SrCaSn2O6 (strontium calcium tin oxide) [Pmn21] by HSEsol => calculated max. energy gap near EF 3.747 eV, calculated energy separation between the highest filled and lowest empty states 3.747 eV
Sr3GeO [Pnma], S substituting for O, 1 in 8 by HSE06 hybrid DFT => calculated max. energy gap near EF 1.063 eV, calculated energy separation between the highest filled and lowest empty states 1.063 eV
ordered Ba0.75Ca0.25Te [Cmmm], I_Te center (next to 5 Ba and 1 Ca), 1 of 16 replaced by HSE06 hybrid DFT => calculated max. energy gap near EF 2.263 eV, calculated energy separation between the highest filled and lowest empty states 0.000 eV
CdZn4Te5 [I-4], neutral Zn vacancy, 30-atom cell by r2SCAN meta-GGA => calculated max. energy gap near EF 1.689 eV, calculated energy separation between the highest filled and lowest empty states 0.000 eV
Na3LiI4 [Cmmm] by r2SCANh => calculated max. energy gap near EF 5.095 eV, calculated energy separation between the highest filled and lowest empty states 5.095 eV
Ruddlesden-Popper dibarium stannate by M05-2X => calculated max. energy gap near EF 8.002 eV, calculated energy separation between the highest filled and lowest empty states 8.002 eV
Ba3Fe3Si2TaO14 [P321] by DD-r2SCANH (remark: not the ground state) => calculated max. energy gap near EF 5.022 eV, calculated energy separation between the highest filled and lowest empty states 5.022 eV, maximum spin magnetic moment on a single atom 4.066 μB
Rb2ScInBr6 (rubidium scandium indium bromide) [R-3], In_i× center, 30-atom supercell by HSE03 => calculated max. energy gap near EF 2.368 eV, calculated energy separation between the highest filled and lowest empty states 0.617 eV, net spin magnetic moment per cell 1 μB, maximum spin magnetic moment on a single atom 0.214 μB
ZrW2O8 (zirconium tungstate) [Pmn21], V_W× center (site 2 of 2), 44-atom supercell by HSE06 hybrid DFT => calculated max. energy gap near EF 4.553 eV, calculated energy separation between the highest filled and lowest empty states 4.553 eV [measured: undoped ZrW2O8 (P213): optical gap = 4.0 eV (at an unstated temperature)]
Hf2ZrSn2Se10 (hafnium zirconium tin selenide) [P-1] by HSE12s+SOC => calculated max. energy gap near EF 0.379 eV, calculated energy separation between the highest filled and lowest empty states 0.379 eV
LaCuO3 (lanthanum copper oxide) [P21/c], V_O× center (site 3 of 3), 40-atom supercell by PBEsol+D3 (remark: doubtful) => calculated max. energy gap near EF 0.385 eV
LaS2 (lanthanum disulphide) [Pnma], Se_S center (site 2 of 3), 1 of 32 replaced by GW (G0W0 from r2SCAN) => calculated max. energy gap near EF 1.143 eV, calculated energy separation between the highest filled and lowest empty states 1.143 eV
Mo4S3Se2Te3 [Pm], Br_Se center (site 2 of 2), 1 of 4 replaced by rVV10 => calculated max. energy gap near EF 0.427 eV, calculated energy separation between the highest filled and lowest empty states 0.000 eV
In2Ga2P3As [Pm], Ga_As× center (next to 3 Ga and 1 In), 32-atom supercell by HSE06 hybrid DFT => calculated max. energy gap near EF 0.527 eV, calculated energy separation between the highest filled and lowest empty states 0.000 eV
Ba3Hf2ZrO9 [P-3m1], Nb substituting for Hf, 1 in 6 by PBE0 (remark: doubtful: the run may have ended in a false, metastable or unconverged electronic or spin state) => calculated max. energy gap near EF 4.271 eV, calculated energy separation between the highest filled and lowest empty states 0.000 eV, maximum spin magnetic moment on a single atom 0.445 μB
CdZn4SeTe4 [Cm] by HSE06 hybrid DFT => calculated max. energy gap near EF 1.302 eV, calculated energy separation between the highest filled and lowest empty states 1.302 eV
RbNa2AcI6 (rubidium sodium actinium iodide) [R3], Ti_Ac center, 1 of 4 replaced by HSEsol (remark: doubtful) => calculated max. energy gap near EF 2.468 eV
ordered In0.25Ga0.75Se, Al_Ga center (site 3 of 3) in a sheet, 1 of 12 replaced by HISS => calculated max. energy gap near EF 2.978 eV, calculated energy separation between the highest filled and lowest empty states 2.978 eV
RbHgBiBr6 [P312], neutral F interstitial, 27-atom cell by HSE06 hybrid DFT => calculated max. energy gap near EF 2.107 eV, calculated energy separation between the highest filled and lowest empty states 1.173 eV, net spin magnetic moment per cell 1 μB, maximum spin magnetic moment on a single atom 0.336 μB
cubic zinc dioxide, Al_Zn center, 1 of 16 replaced by M05 => calculated max. energy gap near EF 3.759 eV, calculated energy separation between the highest filled and lowest empty states 0.000 eV, net spin magnetic moment per cell 1 μB, maximum spin magnetic moment on a single atom 0.060 μB [measured: ZnO2 (Pa-3): band gap = 4.5 eV (nanostructure, optical measurement)]
double perovskite strontium aluminum tantalate [Fm-3m], Fe_Ta center, 1 of 4 replaced by GGA-PBEsol (remark: doubtful) => calculated max. energy gap near EF 1.068 eV
BaH5O3Br [P4/nmm], N substituting for O (1-fold site), 1 in 12 by HSE06+D3(BJ) => calculated max. energy gap near EF 3.313 eV, calculated energy separation between the highest filled and lowest empty states 2.704 eV, net spin magnetic moment per cell 1 μB, maximum spin magnetic moment on a single atom 0.616 μB
ZrS3 [P21/m] by HSE06+D3(BJ) => calculated max. energy gap near EF 1.992 eV, calculated energy separation between the highest filled and lowest empty states 1.992 eV [measured: band gap = 2.0 eV (roughly, at an unstated temperature)]
Cu2InGaS4 (copper indium gallium sulfide) [I-42m], Ag_Cu center, 1 of 8 replaced by HSE12s => calculated max. energy gap near EF 1.634 eV, calculated energy separation between the highest filled and lowest empty states 1.634 eV